Pd6B in C2/c was studied in DFT-PBEsol, where its volume per atom equals 13.7 Å^3/atom.
Measurements on TiNi (P21/m) find a volume of 13.68 Å³/atom (diffraction). Within DFT-r2SCAN, titanium nickelide austenite is found to have a volume per atom of 13.3 Å^3/atom.
Dy3NSe3 in Pnma was studied in r2SCAN+rVV10, where its volume per atom equals 22.8 Å^3/atom.
Within DFT-r2SCAN, TiMnFe4 in F-43m is found to have a volume per atom of 12.9 Å^3/atom.
Zr3O2 in R-3c was studied in DFT-r2SCAN, where its volume per atom equals 14.4 Å^3/atom.
Within DFT-r2SCAN, YMgSn in P-62m is found to have a volume per atom of 25.4 Å^3/atom.
Ti6C2N in C2/m was studied in DFT-r2SCAN, where its volume per atom equals 13.0 Å^3/atom.
FeGa7Al24N32 in Cm was studied in r2SCANh, where its volume per atom equals 10.6 Å^3/atom.
Within rev-vdW-DF2, Te2Se in P63mc is found to have a volume per atom of 30.0 Å^3/atom.
Ti2Si3 in Immm was studied in DFT-r2SCAN, where its volume per atom equals 14.7 Å^3/atom.
Mo2RuB2 in Pnnm was studied in DFT-r2SCAN, where its volume per atom equals 11.0 Å^3/atom.
LaCu4Al in Cmmm was studied in DFT-r2SCAN, where its volume per atom equals 16.2 Å^3/atom.